Computed values

Mg2Mn3O8 (space group C2/m, #12) by PBEsol => formation enthalpy -2.13 eV atom⁻¹
CeCo2Si2 (space group I4/mmm, #139), neutral Si monovacancy, 25-atom cell, from the pure elements by r2SCAN => defect formation energy 3.54 eV
ordered Sn0.0625Ge0.3125Si0.625 (space group P1, #1) by SCAN => directionally averaged hole effective mass (harmonic mean) 0.165 m_e
Hf2Zr2S5Se3 (space group Cm), sheet, 2 layers by PBE+D3(BJ) => conduction band minimum below the vacuum level 5.27 eV
AgCl5Na4(100) (space group Immm, #71), 6.0 Å film by PBE+D3(BJ) => theoretical smallest valence-to-conduction band gap at the same k-point 1.575 eV
LaAuSb2 (space group P4/nmm), (100) surface, 8.8 Å film by LDA => theoretical bandgap energy 0.00 eV [measured: bulk LaAuSb2 (P4/nmm): band gap 0 eV (a metal, no gap)]
BST50 (space group P4mm, #99), neutral O monovacancy (site 4 of 4), 30-atom cell by optB88-vdW+U (remark: doubtful: the moment doesn't fit the electron count, so bands are partly filled on this k-mesh) => net spin magnetic moment per cell 1.125 μB, maximum site-projected spin moment 0.163 μB
WMoN2 (space group P3m1), (11-20) surface, 7.3 Å film by PBE => near-Fermi-level density of states (DOS, window half-width ≈ 0.2 eV) 0.469 states/eV per atom
NiRuSi2Zr(100) (space group I-4m2, #119), 7.7 Å film by r²SCAN+rVV10 => near-Fermi-level density of states (DOS, window half-width ≈ 0.2 eV) 0.683 states/eV per atom
wurtzite cadmium telluride(10-10) (space group P63mc, #186), 7.9 Å film by LDA => ionisation energy 5.49 eV [measured: CdTe (phase not stated): ionisation energy 5.78 eV (photothreshold)]
Co2IrPt3 (space group P-3m1, #164), Pd incorporated on the Pt sublattice (next to 3 Co, 3 Ir and 6 Pt), 8.33% Pd by PBEsol => unit cell dimension a 2.691 Å, lattice parameter c 12.95 Å, average distance from the dopant site to its 12 nearest neighbors 2.691 Å, change in average atomic volume -0.213 %
LaYTa2O8 (space group P2), neutral Y-on-Ta antisite (site 2 of 2), 24-atom cell, from the pure elements by PBEsol (remark: doubtful) => defect formation energy 3.96 eV
BiO3Ru (space group R3c, #161) by HSEsol => theoretical bandgap energy 0.00 eV
β-silicon nitride, C incorporated on the N sublattice (site 2 of 2), 1 in 16 by LDA (remark: doubtful: it includes the strain energy of another functional's geometry) => ΔE_sub 4.36 eV
CrB-type NiZr by LDA (remark: doubtful: the average over energy may be far from the value at the Fermi level itself, and can even change the other way) => near-Fermi-level density of states (DOS, window half-width ≈ 0.4 eV) 0.814 states/eV per atom
Li3As (space group P63/mmc) by PBEsol => average volume per atom 16.0 Å³ per atom [measured: volume 16.27 Å³/atom (diffraction)]
scheelite hafnium germanate by PBEsol => average volume per atom 10.2 Å³ per atom [measured: volume 10.34 Å³/atom (diffraction)]
AuSi3Sr (space group I4mm, #107), Al incorporated on the Si sublattice (5-fold site), 1 in 15 by r2SCAN => near-Fermi-level density of states (DOS, window half-width ≈ 0.4 eV) 0.263 states/eV per atom
RbMg4ScAs4 (space group P2/m), neutral Sc interstitial, 30-atom cell by HSEsol (remark: doubtful) => net spin magnetic moment per cell 0.500 μB, maximum site-projected spin moment 0.123 μB
SiGe (space group P1) by PBE => unit cell dimension a 3.975 Å, b-axis length 7.940 Å, lattice parameter c 8.857 Å
FeNi(10-10) (space group R-3m, #166), 4.3 Å film by LDA => E_vac − EF 4.71 eV
Cu6Ni(100) (space group C2/m, #12), 12.4 Å film by r2SCAN => near-Fermi-level density of states (DOS, window half-width ≈ 0.2 eV) 0.412 states/eV per atom
Co3RuSi8 (space group Pm-3m, #221) by AM05 (remark: doubtful: it includes the strain energy of another functional's geometry) => ΔE_mix vs. Fm-3m CoSi2 and Fm-3m RuSi2 6.992 meV per atom
CoRe3, thin (10-10)-oriented layer, about 9 Å thick by WC => near-Fermi-level density of states (DOS, window half-width ≈ 0.2 eV) 0.855 states/eV per atom